Computed values

Calculations on Hf2ZrSnSe8 (P3m1) (+2.4% shear strain between [11-20] and [0001]) with PET-OMat-S+D3(BJ) (machine-learned potential) (remark: without LO-TO splitting) yield a maximum zone-center phonon frequency (no LO-TO splitting) of 263 cm-1.
Calculations on pyrite-type SiN₂ (-1% uniaxial strain along [111]) with r²SCAN+D3(BJ) (remark: without LO-TO splitting) yield a maximum zone-center phonon frequency (no LO-TO splitting) of 1047 cm-1.
Calculations on AgMn₂InTe₄ (I-42m) (+1.5% biaxial strain in the (001) plane, other dimensions held) with r²SCAN (remark: without LO-TO splitting) yield a maximum zone-center phonon frequency (no LO-TO splitting) of 178 cm-1.
Calculations on yttrium fluorosulfide (Pnma) (-2% biaxial strain in the (001) plane) with r²SCAN (remark: without LO-TO splitting) yield a maximum zone-center phonon frequency (no LO-TO splitting) of 475 cm-1.
Measurements on unstrained C (diamond, Fd-3m) find a highest zone-centre phonon of 1332 cm⁻¹ (single crystal, T2g, Raman). With vdW-DF-C09, we obtain for carbon (R-3m) (+2.4% uniaxial strain along [0001]) (remark: doubtful: the k-mesh, or the interpolation on it, may be too coarse; without LO-TO splitting) a maximum zone-center phonon frequency (no LO-TO splitting) of 1608 cm-1.
Calculations on HgZn4Te5 (R3m) (at 0.5 GPa) with r²SCAN (remark: without LO-TO splitting) yield a maximum zone-center phonon frequency (no LO-TO splitting) of 197 cm-1.
With GGA-PBEsol, we obtain for B20 RuGe (P2₁3) (+2% uniaxial strain along [111], other dimensions held) (remark: without LO-TO splitting) a maximum zone-center phonon frequency (no LO-TO splitting) of 296 cm-1.
Calculations on TiNbWAl (P4mm) with HISS+SOC (remark: without LO-TO splitting) yield a maximum zone-center phonon frequency (no LO-TO splitting) of 322 cm-1.
With PET-OMAD-S (machine-learned potential), we obtain for La2Ga2TeSe3 (Pm) (remark: without LO-TO splitting) a maximum zone-center phonon frequency (no LO-TO splitting) of 192 cm-1.
Calculations on SrCdBiF (P4/nmm) (-1% uniaxial strain along [110]) with HSE (remark: without LO-TO splitting) yield a maximum zone-center phonon frequency (no LO-TO splitting) of 220 cm-1.
Calculations on Ga₄AsPSb₂ (I-4) (+1.5% uniaxial strain along [100], other dimensions held) with PET-OMAD-S (machine-learned potential) (remark: without LO-TO splitting) yield a maximum zone-center phonon frequency (no LO-TO splitting) of 330 cm-1.
Calculations on Sn₂ZrS₃Te₃ (P3m1) with rVV10 (remark: without LO-TO splitting) yield a maximum zone-center phonon frequency (no LO-TO splitting) of 289 cm-1.
With MACE-MPA-0 (machine-learned potential), we obtain for VRuPtAu (Pmmm) (-1.5% biaxial strain in the (100) plane) (remark: without LO-TO splitting) a maximum zone-center phonon frequency (no LO-TO splitting) of 214 cm-1.
Calculations on CsRbHOCl (P1) (+0.75% biaxial strain in the (001) plane) with GGA-PBEsol (remark: without LO-TO splitting) yield a maximum zone-center phonon frequency (no LO-TO splitting) of 3648 cm-1.
With PET-MAD-S 1.6+D3(BJ) (machine-learned potential), we obtain for SrAlGaPo₄ (I222) (remark: without LO-TO splitting) a maximum zone-center phonon frequency (no LO-TO splitting) of 303 cm-1.
In experiments on SiP (Cmc21) at ambient pressure, the highest zone-centre phonon is 554 cm⁻¹ (polarised Raman). With r²SCAN+D3(BJ), we obtain for silicon phosphide (R-3m) (at 1.5 GPa) (remark: without LO-TO splitting) a maximum zone-center phonon frequency (no LO-TO splitting) of 571 cm-1.
With PET-OMAD-S (machine-learned potential), we obtain for Li₃Sr₃P₂Sb (P-62m) (remark: without LO-TO splitting) a maximum zone-center phonon frequency (no LO-TO splitting) of 348 cm-1.
With HISS, we obtain for Os₄Al₃Si (P4/mmm) (remark: without LO-TO splitting) a maximum zone-center phonon frequency (no LO-TO splitting) of 392 cm-1.
Calculations on NiPdAgIn (Pmmm) with MACE-MPA-0 (machine-learned potential) (remark: without LO-TO splitting) yield a maximum zone-center phonon frequency (no LO-TO splitting) of 180 cm-1.
Calculations on HfVW₂ (F-43m) with GGA-PBEsol (remark: without LO-TO splitting) yield a maximum zone-center phonon frequency (no LO-TO splitting) of 234 cm-1.
Calculations on IrRhCdIn (F-43m) with LDA+SOC (remark: without LO-TO splitting) yield a maximum zone-center phonon frequency (no LO-TO splitting) of 193 cm-1.
Calculations on ZnIn₂Cl₄ (C2/m) with rVV10 (remark: without LO-TO splitting) yield a maximum zone-center phonon frequency (no LO-TO splitting) of 249 cm-1.
Calculations on Zr₂N (I4₁/amd) (+4.5% biaxial strain in the (001) plane, other dimensions held) with PET-OMat-S (machine-learned potential) (remark: without LO-TO splitting) yield a maximum zone-center phonon frequency (no LO-TO splitting) of 502 cm-1.
Calculations on NbRh (P4/mmm) with BEEF-vdW (remark: without LO-TO splitting) yield a maximum zone-center phonon frequency (no LO-TO splitting) of 214 cm-1.
With PET-OMat-S (machine-learned potential), we obtain for MnCu₄In (F-43m) (remark: without LO-TO splitting) a maximum zone-center phonon frequency (no LO-TO splitting) of 319 cm-1.
With GGA-PBEsol, we obtain for TiIrAs (P-62m) (remark: without LO-TO splitting) a maximum zone-center phonon frequency (no LO-TO splitting) of 284 cm-1.
Calculations on LiAgAl2S4 (I-4) with r²SCAN (remark: without LO-TO splitting) yield a maximum zone-center phonon frequency (no LO-TO splitting) of 441 cm-1.
With r²SCAN, we obtain for L21 MnCo₂Sn (+3.38% shear strain between [110] and [001]) (remark: without LO-TO splitting) a maximum zone-center phonon frequency (no LO-TO splitting) of 265 cm-1.
In experiments on unstrained CaO (Fm-3m), the highest zone-centre phonon is 311 cm⁻¹. With r²SCAN, we obtain for rock salt calcium oxide (+1.6% biaxial strain in the (111) plane, other dimensions held) (remark: without LO-TO splitting) a maximum zone-center phonon frequency (no LO-TO splitting) of 261 cm-1.
With PET-OMAD-S (machine-learned potential), we obtain for Al5Sn (Cmmm) (remark: without LO-TO splitting) a maximum zone-center phonon frequency (no LO-TO splitting) of 270 cm-1.
With MACE-MPA-0 (machine-learned potential), we obtain for RuRh₃Al₄ (P4/mmm) (on the lattice of RuCo3Al4) (remark: without LO-TO splitting) a maximum zone-center phonon frequency (no LO-TO splitting) of 469 cm-1.
Calculations on Cr₆AlGe (Pm-3) (on the lattice of Mo6AlGe) with GGA-PBEsol (remark: without LO-TO splitting) yield a maximum zone-center phonon frequency (no LO-TO splitting) of 285 cm-1.